First-principles data

Cd<sub>2</sub>SSe [P3m1] (uniaxial strain ∥ [0001]: +1.5%) was studied in r²SCAN+D4, where its calculated electronic band gap equals 1.16 eV.
kyawthuite (BiSbO<sub>4</sub>) [C2/c] was studied in HSE06@PBE, where its calculated electronic band gap equals 4.13 eV.
ZnAl2O4 spinel [Fd-3m] (-1.2% biaxial strain in the (001) plane) was studied in DFT (PBEsol), where its strain energy equals 2.541 meV atom⁻¹ and its mean in-plane stress (negative in compression) equals -3.442 GPa.
Within r2SCAN meta-GGA, TaN (tantalum nitride) [I4<sub>1</sub>md] is found to have an electron effective mass m* of 0.47 mₑ.
Sn<sub>2</sub>CdSeTe<sub>2</sub> [P3m1] was studied in PET-OMat-S (machine-learned potential) (remark: without LO-TO splitting), where its highest Γ-point phonon frequency equals 143 1/cm.
As measured, ZnSnO3 (R3c) has a band gap of 3.4 eV. Within PBE0@PBE, ZnSnO3 [R3c] is found to have a calculated minimum direct energy gap of 3.468 eV.
When GaAlO3 (alloy, R-3c) is measured, the band gap is 6.45 eV (film, XPS energy-loss onset). Within HSE06@PBE, GaAlO<sub>3</sub> (gallium aluminum oxide) [R3] is found to have a calculated electronic band gap of 5.41 eV.
Experimentally, unstrained TiH2 (phase not stated) has a bulk modulus of 142 GPa. Within DFT (PBEsol), TiH<sub>2</sub> (titanium hydride) [I4/mmm] (lattice parameters set to ZrH<sub>2</sub> values) is found to have an incompressibility of 46 GPa.
RuFe<sub>3</sub>C<sub>4</sub> (ruthenium iron carbide) [R3] (-1.5% (11-20) biaxial strain) was studied in AM05 (remark: doubtful: the gap is so narrow that the bands may be inverted), where its electron effective mass m* equals 1.35 mₑ.
An ultrathin sheet of MoSe<sub>2</sub> (molybdenum selenide) was studied in HSE06@PBE, where its calculated electronic band gap equals 2.11 eV.
Within PET-OMat-S (machine-learned potential), intermetallic ScTaPd<sub>6</sub> [P4/mmm] (uniaxial strain ∥ [110]: -3%) is found to have a strain energy of 11.15 meV atom⁻¹ and an axial stress under uniaxial loading (tensile positive) of -7.956 GPa.
Within r2SCAN meta-GGA, tetragonal BaO2 [I4/mmm] (+0.8% biaxial strain in the (100) plane) is found to have a calculated electronic band gap of 2.68 eV.
Within SevenNet-0 (machine-learned potential), MgZrO<sub>3</sub> (magnesium zirconium oxide) [I4/mcm] is found to have a formation enthalpy of -2.71 eV/atom.
Within MACE-MPA-0 (machine-learned potential), cubic CrN (remark: not the ground state) is found to have a longitudinal sound velocity v<sub>l</sub> (polycrystalline) of 5.553 km s⁻¹, a polycrystalline transverse sound velocity of 2.434 km s⁻¹ and a Debye temperature Θ<sub>D</sub> from the average sound velocity of 398.6 K.
KNaH2Te2 [Pm] (+3.6% uniaxial strain along [010]) was studied in DFT (PBE), where its electron effective mass m* equals 0.32 mₑ.
Within rev-vdW-DF2, W<sub>2</sub>N (tungsten nitride) [I4<sub>1</sub>/amd] is found to have an electronic density of states near the Fermi level (within about 0.2 eV) of 0.557 states/eV per atom.
Within DFT (PBEsol), GeSiO4 [P21] is found to have a formation enthalpy of -2.23 eV/atom.
the Hf-Nb-W-Mo compound HfNbW2Mo4 [P4/mmm, tetragonal] was studied in r2SCAN meta-GGA, where its a equals 4.530 Å, its unit-cell parameter c equals 6.415 Å, its calculated density equals 12.91 g/cm3 and its mean nearest-neighbour (NN) spacing equals 2.768 Å.
Within PET-OMat-S (machine-learned potential), Ti<sub>4</sub>AlCN<sub>4</sub> [R3m] is found to have a C<sub>44</sub> of 132.5 GPa, a Poisson's ratio (Hill) of 0.261, a longitudinal sound velocity v<sub>l</sub> (polycrystalline) of 9.524 km s⁻¹, a polycrystalline transverse sound velocity of 5.419 km s⁻¹ and a Debye temperature Θ<sub>D</sub> from the average sound velocity of 843.9 K.
SnHfSi<sub>2</sub>O<sub>8</sub> [C2] was studied in DFT (PBE), where its calculated density equals 3.204 g/cm3, its mean nearest-neighbour (NN) spacing equals 1.686 Å, its a equals 7.873 Å, its lattice parameter b equals 8.104 Å, its unit-cell parameter c equals 7.821 Å and its conventional-cell β equals 90.56 deg.
In<sub>2</sub>BAlN<sub>4</sub> [Cm] was studied in PET-MAD-S 1.6 (machine-learned potential), where its average volume per atom equals 11.8 Å3/atom.
Within DFT (PBEsol), Pt<sub>2</sub>Ni<sub>2</sub>GeSi<sub>3</sub> [Pm] (+1.6% (001) biaxial strain) is found to have a longest Ni bond length in the first coordination shell of 2.900 Å and a lattice strain perpendicular to the (001) planes of -1.636 %.
InAlAsSb [Pmm2] was studied in DFT (PBE) (remark: without LO-TO splitting), where its highest Γ-point phonon frequency equals 317 1/cm.
Within DFT (PBE), W<sub>2</sub>MoSi<sub>6</sub> (tungsten molybdenum silicide) [C222] is found to have an average volume per atom of 13.6 Å3/atom.